YFe5 [P6/mmm], -3% biaxial strain in the (0001) plane by SevenNet-0 (machine-learned potential) => elastic strain energy 13.62 meV per atom, mean biaxial stress (tension positive) -5.410 GPa
α-Sn [Fd-3m] by DFT (LDA) => volume per atom 34.2 A^3/atom [experimental value: volume = 34.19 Å³/atom (diffraction)]